DFT results

[HSE06] O5 Sr3 Ti1 (#140): theoretical widest gap near the Fermi level = 4.579 eV, theoretical gap between filled and empty levels = 4.579 eV
[r2SCAN+rVV10] Se6 Sn2 Zr1 (#164), neutral V(Zr) center, 36 atoms/cell: theoretical widest gap near the Fermi level = 0.360 eV, theoretical gap between filled and empty levels = 0.000 eV
[N12-SX] wurtzite MgSe (#186), Sn(Se) center, 1 out of 24: theoretical widest gap near the Fermi level = 0.997 eV, theoretical gap between filled and empty levels = 0.731 eV, net spin moment of the cell = 2 μB, largest spin moment on one atom = 0.610 μB; vs lab value: undoped MgSe (zincblende, F-43m): band gap 4.0 eV
[HSE06] Mg3 S5 Te3 Zn5 (#156): theoretical widest gap near the Fermi level = 1.339 eV, theoretical gap between filled and empty levels = 1.339 eV
[DD-RSH-CAM] wurtzite-stannite Cu2ZnGeS4, Te(S) center (site 2 of 3), 1 out of 16: theoretical widest gap near the Fermi level = 1.965 eV, theoretical gap between filled and empty levels = 1.965 eV; vs lab value: undoped Cu2ZnGeS4 (orthorhombic, Pmn21): band gap 2.04 eV
[PBE0] O6 Pb1 Ru2 (#162), neutral Pb(Ru) center, 27 atoms/cell: theoretical widest gap near the Fermi level = 0.449 eV, theoretical gap between filled and empty levels = 0.000 eV
[r2SCAN] In8 S3 Se3 Te2, neutral Se(In) center (site 7 of 8) in a sheet, 32 atoms/cell (remark: doubtful: the cell, or its vacuum, may be too small for this result): theoretical widest gap near the Fermi level = 0.858 eV, theoretical gap between filled and empty levels = 0.858 eV
[TASK] In2 S1 Te1 (#31): theoretical widest gap near the Fermi level = 1.327 eV, theoretical gap between filled and empty levels = 1.327 eV
[B3PW91] As2 Rb2 V1 (#72): theoretical widest gap near the Fermi level = 1.035 eV, theoretical gap between filled and empty levels = 1.035 eV, largest spin moment on one atom = 1.668 μB
[PBEsol] CdZn6O7 (Imm2): theoretical widest gap near the Fermi level = 0.357 eV, theoretical gap between filled and empty levels = 0.357 eV
[r2SCAN] Ag1 Bi2 F1 O3 (#11), neutral V(Bi) center (next to 5 O), 28 atoms/cell: theoretical widest gap near the Fermi level = 1.959 eV, theoretical gap between filled and empty levels = 0.000 eV
[PBEsol0] F6 Sr1 Ti1 (#225), Ti-site vanadium, 1 out of 4 (remark: doubtful): theoretical widest gap near the Fermi level = 3.986 eV
[DD-RSH-CAM] RbPb2Br5 (I4/mcm): theoretical widest gap near the Fermi level = 4.764 eV, theoretical gap between filled and empty levels = 4.764 eV; vs lab value: optical gap 3.36 eV (tetragonal (NH4)Pb2Br5 type, powder, 300 K, diffuse reflectance UV-Vis)
[mBEEF] B2 Ba4 N4 O1 (#64): theoretical widest gap near the Fermi level = 3.477 eV, theoretical gap between filled and empty levels = 3.477 eV
[sX-LDA] Ba3 Cl1 In1 S4 (#140): theoretical widest gap near the Fermi level = 3.267 eV, theoretical gap between filled and empty levels = 3.267 eV
[r2SCAN+rVV10] Ba3 Ca1 Ge2 O8 (#164): theoretical widest gap near the Fermi level = 5.008 eV, theoretical gap between filled and empty levels = 5.008 eV
[HSE06] Au1 La1 O1 S1 (#4) (remark: doubtful): theoretical widest gap near the Fermi level = 3.071 eV, theoretical gap between filled and empty levels = 3.071 eV
[B3LYP] Ca3 Ga2 O6 (#139), N(O) center (2-fold site), doped with 8.33% nitrogen (remark: doubtful: the cell isn't fully relaxed): theoretical widest gap near the Fermi level = 1.693 eV, theoretical gap between filled and empty levels = 1.693 eV, net spin moment of the cell = 1 μB, largest spin moment on one atom = 0.649 μB
[HSE06] O5 Sc2 Zn2 (#160), neutral Zn(Sc) center (5-fold site), 36 atoms/cell: theoretical widest gap near the Fermi level = 3.544 eV, theoretical gap between filled and empty levels = 0.297 eV, net spin moment of the cell = 1 μB, largest spin moment on one atom = 0.421 μB
[HSE06] Sc2 Se3 (#148), neutral Sc(i) center, 40 atoms/cell: theoretical widest gap near the Fermi level = 1.423 eV, theoretical gap between filled and empty levels = 0.000 eV; vs lab value: undoped Sc2 Se3 (Fddd): band gap 2.13 eV
[rSCAN] Ga2 Se1 Te2 (#8), Bi(Te) center, 1 out of 14: theoretical widest gap near the Fermi level = 1.289 eV, theoretical gap between filled and empty levels = 0.000 eV; vs lab value: undoped Ga2 Se1 Te2 (defect zincblende, vacancies without long-range order, F-43m): band gap 1.27 eV (optical transmission and reflectance)
[r2SCAN+D3(BJ)] Br4 Cs2 F2 Ir1 (#12): theoretical widest gap near the Fermi level = 1.264 eV, theoretical gap between filled and empty levels = 0.339 eV
[HSE06] Au1 Sb1 Sr1 Te3 (#11), Si(Sb) center, 1 out of 4: theoretical widest gap near the Fermi level = 0.939 eV, theoretical gap between filled and empty levels = 0.000 eV
[HSE06] Ge1 Mg3 N8 Si4 (#5), neutral V(N) center (site 3 of 4), 32 atoms/cell: theoretical widest gap near the Fermi level = 1.568 eV, theoretical gap between filled and empty levels = 0.000 eV